DFT results

Formula & Space group & System & expt. & Method & Remark & Result \\
\hline
ZrTiSi4 & F222 & - & - & PBEsol & - & volume 15.1 Å^3/atom \\
MgZnSi$_2$O$_6$ & Cm & - & - & PBEsol & - & mass per unit volume 4.212 g/cc; mean nearest-neighbour distance 1.764 angstrom; a 12.04 angstrom; unit cell dimension b 2.833 angstrom; unit-cell edge length c 5.813 angstrom; conventional unit cell angle β 105.8 ° \\
YInN$_2$ (001) surface & I4$_1$/amd & 11.6 Å thin film & - & HSE06 & doubtful: the step to a band edge, which was taken from another method's bands, may not hold here & computed direct gap E$_g$,dir 1.161 eV \\
Heusler TiRu2Al & Fm-3m & (110) surface, 4.3 Å film & - & PBE & - & work function 4.37 eV \\
MgCdHgTe$_3$ & P3m1 & - & - & PBEsol & - & a 4.583 angstrom; unit-cell edge length c 22.45 angstrom \\
WMoSi$_4$ (100) surface & C2/m & 15.6 Å thin film & - & LDA & - & work function 4.63 eV \\
Sr$_2$NbTiO$_6$ & P4/mmm & - & - & PBEsol & - & a 5.593 angstrom; unit-cell edge length c 3.971 angstrom; mass per unit volume 5.508 g/cc; mean nearest-neighbour distance 2.139 angstrom; average distance from Sr to its 12 nearest neighbors 2.800 angstrom \\
LaBiOSe$_2$ (100) surface & P4/nmm & 8.2 Å thin film & - & PBE+D3(BJ) & - & computed direct gap E$_g$,dir 0.686 eV \\
LuThAl$_6$ (11-20) surface & P-6m2 & 6.3 Å thin film & - & r²SCAN+D3(BJ)-ATM & - & average DOS within approximately ±0.2 eV of the Fermi level 0.702 states/eV per atom \\
TaMoS$_2$Se$_2$ & P3m1 & Se$_{\mathrm{Mo}}^{0}$ defect, 24-atom supercell, elemental reference states & - & PET-OMAD-S (machine-learned potential) & doubtful: it includes the strain energy of another functional's geometry & formation enthalpy 4.83 eV \\
Sn$_4$Se$_7$S & P1 & - & - & LDA & - & heat of formation -0.24 eV atom⁻¹ \\
TiN & - & Cl$_{\mathrm{N}}$ defect, 1 out of 16 & - & PBE & - & a 4.308 angstrom; average distance from the dopant site to its 6 nearest neighbors 2.396 angstrom; relative change in mean atomic volume 4.211 % \\
CaMgSi (010) surface & Pnma & 6.6 Å thin film & - & PBE & - & electron affinity (EA) 3.19 eV \\
NaLiAl$_2$O$_4$ & C2/m & - & - & LDA & - & computed max. energy gap near E$_F$ 5.575 eV; computed energy of the lowest unoccupied state relative to the highest occupied state 5.575 eV \\
InGa3B2P6 & C2 & - & - & PBEsol & - & bulk elastic modulus 101 GPa \\
α-cristobalite-like CO$_2$ & - & - & - & HSE06@PBE & - & computed band gap 9.09 eV \\
B11 TiCu & - & - & volume 14.22 Å³/atom (diffraction) & PET-OMat-S (machine-learned potential) & - & volume 14.3 Å^3/atom \\
La3Si2N3O4 & Immm & - & - & PBEsol & - & computed max. energy gap near E$_F$ 0.915 eV; computed energy of the lowest unoccupied state relative to the highest occupied state 0.915 eV \\
AsSbI$_6$ & R3 & - & - & SevenNet-0+D3(BJ) (machine-learned potential) & - & volume 39.3 Å^3/atom \\
Cs2PbO3 & Cmcm & neutral Cs interstitial, 36-atom cell, from the pure elements & - & MACE-MPA-0+D3(BJ) (machine-learned potential) & - & formation enthalpy 0.87 eV \\
Mn3Sn & P63/mmc & - & - & PBEsol & - & a 5.368 angstrom; unit-cell edge length c 4.247 angstrom; mass per unit volume 8.886 g/cc; mean nearest-neighbour distance 2.493 angstrom; smallest interatomic separation 2.428 angstrom \\
Ni$_2$SiO$_4$ & Fd-3m & - & - & PBE & doubtful & computed max. energy gap near E$_F$ 0.983 eV; computed energy of the lowest unoccupied state relative to the highest occupied state 0.983 eV \\
WMoSi$_2$C$_4$ & P3m1 & Ga$_{\mathrm{Si}}$ defect (site 1 of 2), 1 out of 8 & - & PBEsol & - & substitutional energy 1.71 eV \\
Ti$_2$MnCo & P4/mmm & - & - & SevenNet-l3i5 (machine-learned potential) & - & heat of formation -0.46 eV atom⁻¹ \\
InGaZnO$_4$ (11-20) surface & R3m & 5.0 Å thin film & bulk InGaZnO4 (R-3m): band gap 3.5 eV (single crystal) & PBEsol & - & computed band gap 1.12 eV \\
RuCoSi$_2$ (100) surface & P2$_1$ & 4.6 Å thin film & - & optB88-vdW & - & work function 4.67 eV \\
Ba$_2$Mg (101) surface & I4/mcm & 8.4 Å thin film & - & PBEsol & - & work function 2.47 eV \\
HfB$_2$ & Cmmm & - & HfB2 (P6/mmm): volume 9.90 Å³/atom (diffraction) & SevenNet-l3i5 (machine-learned potential) & - & volume 10.0 Å^3/atom \\
C49 TiSi$_2$ (001) surface & - & 8.9 Å thin film & - & PBEsol & - & surface energy γ 1.83 J/m² \\
TiMoSi4 & F222 & - & - & PBE & - & a 4.695 angstrom; unit cell dimension b 8.286 angstrom; unit-cell edge length c 8.577 angstrom; mass per unit volume 5.099 g/cc; mean nearest-neighbour distance 2.521 angstrom; average distance from Mo to its 10 nearest neighbors 2.671 angstrom \\
AlTaO$_4$ & Pbcn & W$_{\mathrm{Ta}}$ defect, 1 out of 8 & - & HSEsol & - & computed max. energy gap near E$_F$ 2.688 eV; computed energy of the lowest unoccupied state relative to the highest occupied state 1.429 eV; cell spin magnetic moment 1 μB; maximum atom-resolved spin moment 0.432 μB \\
tetragonal BaO$_2$ (001) surface & I4/mmm & 6.9 Å thin film & - & MS2 & - & electron affinity (EA) 1.67 eV \\